Calculated properties

1. CsHgCoH₆ [P312], external pressure of 3 GPa: DD-RSH-CAM calculated band gap 3.9 eV
2. FeCoNi₄ [P2₁/m]: HSE calculated band gap 0.0 eV
3. rutile-type RuO₂: HSEsol calculated band gap 0.0 eV; vs measured: band gap 0 eV (rutile, metallic, no gap)
4. ordered Ge₀.₅Sn₀.₅Te [P4/mmm]: HSE calculated band gap 0.0 eV
5. Ga₂B₂N₃As [P3m1], external pressure of 4 GPa: r2SCAN+rVV10 calculated band gap 0.0 eV
6. YLuAl₂O₆ [P-3m1], constrained to the YLuSc₂O₆ lattice: r²SCAN calculated band gap 3.4 eV
7. BaSmFe₂O₅ [P4/mmm]: PBEsol+DMFT (remark: 4f levels left out) calculated band gap 0.0 eV
8. C₅H₅BrNO₄Re [P-1], external pressure of 3 GPa: HSE06+D3(BJ) calculated band gap 3.9 eV
9. MgY₂Ni₄Si₃ [P-4m2], biaxially strained by +1% in the (110) plane: HSE12 calculated band gap 0.0 eV
10. MnPt₂Co₃ [C2/m], uniaxial [010] strain of +0.75%: HSE (remark: doubtful: the cell isn't fully relaxed) calculated band gap 0.0 eV
11. CrP₂Se₆ [R3]: rev-vdW-DF2 calculated band gap 0.0 eV
12. MnFe2PtPd2 [P2/m]: GGA-PBEsol (remark: not the ground state) calculated band gap 0.0 eV
13. BeHg₃S₄ [R3m]: GW (G₀W₀@HSE06) calculated band gap 1.1 eV
14. CaPtInSn [Cmc21], at 2 GPa: OFR2 calculated band gap 0.0 eV
15. alpha-ruthenocene (C₁₀H₁₀Ru), +1.5% shear, axes [100] and [001]: r2SCAN50 calculated band gap 8.4 eV
16. CaZnSi [P63/mmc]: HSE calculated band gap 0.0 eV
17. TiOsFeAl [F-43m], biaxially strained by +2.4% in the (001) plane: HSE calculated band gap 0.0 eV
18. Rb₂SI₄ [I4/mmm]: rSCAN calculated band gap 1.7 eV
19. Cs₃SbO₄ [Imm2]: DD-r2SCANH calculated band gap 6.2 eV
20. GaAlTe₃ [Cmc2₁]: HSE06+D3(BJ) calculated band gap 1.4 eV
21. Cs₆BiSbSe₆ [R3m], constrained to the Cs₆BiSbTe₆ lattice: DFT-LDA calculated band gap 1.6 eV
22. C5N4 [R3c], +4.5% shear strain between [1-100] and [11-20]: DD-RSH-CAM calculated band gap 10.2 eV
23. C₄H₅N₃O₂ [P1]: rVV10 calculated band gap 2.0 eV
24. CsBrCl₂ [P6₃/mmc], (0001) in-plane biaxial strain of +3%, no out-of-plane cell relaxation: r²SCAN calculated band gap 2.9 eV
25. LaInCu2Te4 [P2/m], on the lattice of YInCu2Te4: GGA-PBEsol calculated band gap 0.0 eV
26. β-MoGe₂ [I4/mmm], uniaxial [110] strain of +0.8%: PBEsol+DMFT calculated band gap 0.0 eV; vs measured: unstrained MoGe2 (phase not stated): band gap 0 eV (metallic, no gap)
27. Lu4AsTe3 [Cmmm], at 0.5 GPa: MS-B86bl calculated band gap 0.0 eV
28. Sc2S3 [Fddd]: WC calculated band gap 1.0 eV; vs measured: band gap 2.78 eV
29. CsRb₂AsO₄ [I-42m]: HSE calculated band gap 4.9 eV
30. C₃₀H₁₂O₄ [P-1], external pressure of 8 GPa: DFT-LDA calculated band gap 0.9 eV; vs measured: C30H12O4 (P-1): optical gap 2.2 eV (film, UV-vis absorption onset)
31. GdMoO₄ [I4₁/amd]: PBEsol+DMFT (remark: 4f levels left out) calculated band gap 0.0 eV
32. S [P3₂21], external pressure of 0.5 GPa: evGW0@r2SCAN calculated band gap 4.1 eV; vs measured: S (Fddd) at ambient pressure: band gap 2.65 eV (direct)